crystal & functional & cell volume per atom [Å^3/atom] & expt. \\
\hline
MnP-type rhodium germanide & DFT-PBE & 15.5 & volume = 15.01 Å³/atom (diffraction) \\